DFT results

According to r2SCAN+D4, orthorhombic neodymium orthoferrite (remark: in its own antiferromagnetic order; 4f moments left out) has a net magnetic moment of 0.00 μB/atom.
At the r2SCAN+D4 level, Heusler MnCo<sub>2</sub>Si [Fm-3m, No. 225] shows a net magnetic moment of 1.25 μB/atom. In the lab, it shows a saturation moment per atom of 1.24 μB (L2_1).
At the r2SCAN meta-GGA level, Heusler Co2FeGe [Fm-3m] shows a net magnetic moment of 1.50 μB/atom. In the lab, it shows a saturation moment per atom of 1.498 μB (polycrystal, saturation magnetization).
At the r2SCAN+rVV10 level, Na2MnGe2Se6 [I4/mcm] (remark: in its own antiferromagnetic order) shows a net magnetic moment of 0.00 μB/atom.